First-principles data

Within MACE-MPA-0+D3(BJ) (machine-learned potential), rhombohedral Bi2Te2S [R-3m, rhombohedral] is found to have a mean atomic volume of 30.9 Å³ per atom. Experiment gives Bi2Te2S (R-3m) a volume of 32.29 Å³/atom (diffraction).